DFT results

Zn3AlPAs2 (P-6m2, hexagonal) | r²SCAN | mean atomic volume 19.6 Å3/atom
bct Sn (I4/mmm, tetragonal), uniaxial strain ε = -3.6% along [100] | AM05 | DOS within ~0.2 eV of EF 0.530 states/eV per atom | Fermi-surface average of vF 15.40 10⁵ m/s | applied uniaxial stress (σ > 0 for tension) -0.713 GPa
ordered In0.75Ga0.25Te (P3m1, trigonal) | PBE+D3(BJ) | heat of formation -0.26 eV/atom
Gd2Ti2O5Te2 (I4/mmm, tetragonal) | PBE+U | largest atomic spin magnetic moment 6.860 μ_B
Co2AgCu2 (R-3m, rhombohedral) | PBE | mean atomic volume 12.8 Å3/atom
ZnSiN2 (P-6m2, hexagonal) | PBE+D3(BJ) | mean atomic volume 11.5 Å3/atom
Ba2TiSnO6 (P4mm, tetragonal), biaxially strained by +1% in the (001) plane | rigid-ion Morse (force field) (remark: doubtful) | mean atomic volume 13.6 Å3/atom
ScInGa2O6 (R3, rhombohedral), uniaxial strain ε = -2.4% along [1-100] | PBEsol | lattice constant c 14.13 angstrom | mass density 6.053 g/cm3 | mean nearest-neighbor separation 1.967 angstrom | minimum first-shell coordination distance d_min of Ga 1.928 angstrom | first-shell Ga bond distance (max.) 2.100 angstrom | average transverse strain 0.845 %
ordered AlP0.5As0.5 (R3m, rhombohedral) | HSE06 | computed energy gap 2.06 eV
InNbS4 (P-6m2, hexagonal), uniaxial strain ε = +3% along [11-20] | PBE+D3(BJ) | average transverse strain -1.277 %
rock-salt NbC (Fm-3m, cubic), biaxially strained by +1.6% in the (001) plane | MEAM (force field) | energy relative to the unstrained structure 10.38 meV/atom | mean in-plane stress (negative in compression) 8.474 GPa
NiAgCu2 (P2, monoclinic), biaxially strained by +4.5% in the (001) plane | r²SCAN | DOS within ~0.2 eV of EF 0.507 states/eV per atom
ordered Ga0.25Al0.75N (C2/m, monoclinic), biaxially strained by -2% in the (001) plane | PBEsol | lattice parameter a 10.09 angstrom | b lattice parameter 3.237 angstrom | lattice constant c 10.31 angstrom | mass density 4.368 g/cm3 | mean nearest-neighbor separation 1.895 angstrom | minimum first-shell coordination distance d_min of Ga 1.911 angstrom
LiBiPb2O6 (R3, rhombohedral), biaxially strained by -0.5% in the (0001) plane | PBEsol | strain component in the direction normal to (0001) 0.438 %
ordered W0.5Mo0.5O3 (P4/nmm, tetragonal) | HSE06@PBE | computed min. direct gap 1.811 eV
Ga2AlSb3 (Imm2, orthorhombic), uniaxial strain ε = +1% along [100] | MACE-MPA-0 (machine-learned potential) | energy relative to the unstrained structure 0.638 meV/atom | applied uniaxial stress (σ > 0 for tension) 0.683 GPa
LiCrTiO4 (Imma, orthorhombic) | r²SCAN | largest atomic spin magnetic moment 2.820 μ_B
CdIn2GeO6 (P-6m2, hexagonal), under 5 GPa pressure | r2SCAN+rVV10 | DOS within ~0.2 eV of EF 0.073 states/eV per atom
LaSO (Cmce, orthorhombic), uniaxial ε_[100] = +1.5%, ε⊥ = 0 | PBEsol+D3(BJ) | CBM effective mass 0.64 mₑ
InAl2As2Bi (P3m1, trigonal) | LDA (remark: without LO-TO splitting) | highest Γ-point phonon frequency 337 1/cm
RuNi (P-3m1, trigonal) | PBE | DOS within ~0.2 eV of EF 1.507 states/eV per atom | Fermi-surface average of vF 2.668 10⁵ m/s | Drude plasma energy ħω_p averaged over directions 5.842 eV | ħω_p,ab 5.811 eV | c-axis Drude plasma frequency 5.903 eV | orientationally averaged ρλ figure of merit 5.528 10⁻¹⁶ Ω m²
ordered Hf0.5Ti0.5O2 (Pmmm, orthorhombic), shear strain of +2.25% between the [100] and [010] directions | PBE | harmonic mean of the directional hole effective masses 2.371 mₑ | energy relative to the unstrained structure 1.989 meV/atom | shear stress τ 2.409 GPa
Sc5YN6 (C2/m, monoclinic) | PBE (remark: doubtful: it includes the strain energy of another functional's geometry) | heat of formation -1.84 eV/atom
NaNiVO4 (Cmcm) | PET-OMat-S (machine-learned potential) | bulk modulus 91 GPa
ordered MgSn0.5Si0.5N2 (I-4, tetragonal), under 2 GPa pressure | PBEsol | mean atomic volume 12.0 Å3/atom
CoPb3S4 (Cmmm), on the lattice of SnPb3S4 | PBEsol | mean nearest-neighbor separation 2.726 angstrom | ⟨dNN⟩ (Co site, 6-fold coordination) 2.684 angstrom
matlockite PbFCl, under 4 GPa pressure | PBE0@PBE | computed min. direct gap 5.298 eV [observed: PbFCl (P4/nmm) at ambient pressure: band gap = 5.2 eV (single crystal, reflection spectroscopy)]
ordered Ba0.5Sr0.5HfO3 (Amm2, orthorhombic) | SevenNet-l3i5 (machine-learned potential) | mean atomic volume 14.5 Å3/atom
YTaO4 (P-4m2, tetragonal) | rev-vdW-DF2 | heat of formation -3.29 eV/atom [observed: YTaO4 (M' monoclinic, P2/c): formation enthalpy = -2067 kJ/mol (powder, 298 K, oxide melt solution calorimetry with literature oxide enthalpies)]
ordered Sn0.5Ge0.5Se0.5Te0.5 (R3m, rhombohedral) | PBE | computed energy gap 0.22 eV
In4N3P (P3m1, trigonal) | PBEsol | DOS within ~0.2 eV of EF 0.100 states/eV per atom
MnRu4 (R-3m) | LDA | DOS within ~0.2 eV of EF 1.198 states/eV per atom